Calculated properties

TiPtS$_2$Se$_2$ [C2/m] by PBE+D3(BJ) -> formation enthalpy -0.76 eV atom⁻¹
cubic Rb$_3$Bi, [111] axis strained uniaxially by -0.75% by HSEsol -> calculated minimum direct band gap 0.613 eV
ordered Nb$_{0.5}$Ta$_{0.5}$TiSi$_2$ [Pmm2] by DFT-r2SCAN -> density of states within about 0.2 eV of the Fermi energy 0.484 states/eV per atom
Na5Cl3Br2 [Immm] by PET-OMat-S (machine-learned potential) -> mean atomic volume 24.9 Å³ per atom
Al$_3$PAs$_2$ [P3m1] by GFN1-xTB (tight binding) -> G$_H$ 31.07 GPa, VRH-averaged elastic modulus E 80.95 GPa, c$_{11}$ 117.8 GPa, c$_{12}$ 47.95 GPa, c$_{13}$ 39.49 GPa, c$_{33}$ 125.9 GPa
Hg$_2$H [P-3m1] by DFT-r2SCAN -> density of states within about 0.2 eV of the Fermi energy 0.213 states/eV per atom, mean carrier speed at the Fermi energy 10.90 10⁵ m/s
ordered SnZr$_{0.5}$Ti$_{0.5}$O$_3$ [Amm2], (001) plane strained biaxially by -1.5% by SevenNet-0 (machine-learned potential) -> mean atomic volume 14.2 Å³ per atom
Cr3Si-type V$_3$Ge by DFT-r2SCAN (remark: without LO-TO splitting) -> top zone-centre optical mode 279 cm-1
AuIn$_2$ [P-3m1] by DFT (LDA) (remark: doubtful) -> mean carrier speed at the Fermi energy 10.91 10⁵ m/s
ordered Ge$_{0.5}$Sn$_{0.5}$O [P4mm] by PBE0@PBE -> calculated minimum direct band gap 3.248 eV
TiGe$_2$O$_6$ [C2], [001] axis strained uniaxially by +1.5% by DFT-PBEsol -> mean atomic volume 15.4 Å³ per atom
LiRuZn2 [Fm-3m] by DFT-PBEsol -> density of states within about 0.2 eV of the Fermi energy 0.447 states/eV per atom, mean carrier speed at the Fermi energy 5.239 10⁵ m/s, G$_H$ 42.82 GPa, VRH-averaged elastic modulus E 115.2 GPa, c$_{11}$ 144.3 GPa, c$_{12}$ 114.1 GPa
HfNbCN [P4/mmm], (001) plane strained biaxially by +0.5% by SevenNet-0 (machine-learned potential) (remark: without LO-TO splitting) -> top zone-centre optical mode 461 cm-1
ordered BaZrSe$_{1.5}$Te$_{1.5}$ [Amm2] by DFT-r2SCAN -> calculated bandgap 0.00 eV
double perovskite LiBa$_2$ReO$_6$ by DFT-PBEsol -> compression modulus 95 GPa
ordered Hf$_{0.5}$Zr$_{0.5}$In$_3$ [I4mm] by RPBE -> density of states within about 0.2 eV of the Fermi energy 0.275 states/eV per atom
Sc$_2$BiO$_4$I [P4/mmm] by MACE-MPA-0 (machine-learned potential) -> c$_{44}$ 9.94 GPa
MnCd$_3$SeTe$_3$ [Amm2], P = 4 GPa by vdW-DF-cx -> maximum site-projected spin moment 4.348 μB
GeSnSe$_2$Te [R3m] by rVV10 -> formation enthalpy -0.21 eV atom⁻¹
fcc nickel by revPBE -> density of states within about 0.2 eV of the Fermi energy 1.586 states/eV per atom, mean carrier speed at the Fermi energy 2.949 10⁵ m/s, spin polarization near E$_F$ -78.73 %, maximum site-projected spin moment 0.668 μB; vs experimental value: ordered moment = 0.6 μB (fcc, for Ni, 0 K, neutron diffraction)
Re2S3Se [P3m1] by PBE+D3(BJ) -> density of states within about 0.2 eV of the Fermi energy 0.778 states/eV per atom
LuMo$_6$S$_8$ [R-3], (0001) plane strained biaxially by +2.4% by DFT (LDA) (remark: doubtful) -> density of states within about 0.4 eV of the Fermi energy 0.281 states/eV per atom
ordered Hf$_{0.5}$Zr$_{0.5}$S$_{1.5}$Se$_{0.5}$ [P3m1], [0001] axis strained by +2%, remaining dimensions unchanged by GW (G₀W₀@PBE) -> calculated bandgap 1.08 eV
AgSbCl$_4$ [C2/m] by PBE+D3(BJ) (remark: doubtful) -> hole eff. mass (directional harmonic avg.) 2.158 m_0
CaZnO$_2$ [P-4m2], (001) plane strained biaxially by -0.75% by MACE-MPA-0+D3(BJ) (machine-learned potential) (remark: without LO-TO splitting) -> top zone-centre optical mode 474 cm-1
MoSSe [P6$_3$mc] by rev-vdW-DF2 (remark: without LO-TO splitting) -> top zone-centre optical mode 428 cm-1; vs experimental value: MoSSe (Janus 2H-type monolayer, P3m1): highest zone-centre phonon = 441 cm⁻¹ (monolayer, 298 K, Raman)
AlB2N3 [P63mc], +1% biaxial strain in the (0001) plane, other dimensions held by DFT-PBE -> calculated bandgap 3.97 eV
rock-salt InN [Fm-3m] by SevenNet-0 (machine-learned potential) -> longitudinal wave speed c$_L$ in a polycrystal 5.585 km/s, S-wave velocity of the polycrystalline material 2.885 km/s, Debye temperature from elastic wave velocities 408.2 K; vs experimental value: InN (P63mc): Debye temperature = 660 K (calorimetric, fit over narrow temperature range, heat capacity Debye fit)
CoNiSi$_4$ [P4/mmm], ε$_{biax}$ = -4.5% in the (001) plane, all other strains zero by DFT-PBEsol -> wavenumber of the lowest-lying optical phonon at the Brillouin zone centre (negative if imaginary) 222.2 cm-1
MgCo2O4 [Fd-3m], started as Fd-3m by MACE-MPA-0 (machine-learned potential) -> mean atomic volume 10.0 Å³ per atom
Ga5PAs4 [R3m], +1.5% biaxial strain in the (0001) plane, other dimensions held by DFT-PBEsol -> average nearest-neighbor distance 2.441 Å, shortest P nearest-neighbour distance 2.369 Å, d$_{max}$ from P to its first coordination shell 2.437 Å
Ga7AlP6Sb2 [Pm], -2% biaxial strain in the (001) plane by DFT-PBEsol -> unit-cell edge length a 9.268 Å, lattice constant b 3.872 Å, lattice parameter c 9.601 Å, theoretical density 4.558 g cm⁻³, average nearest-neighbor distance 2.369 Å, shortest Al nearest-neighbour distance 2.308 Å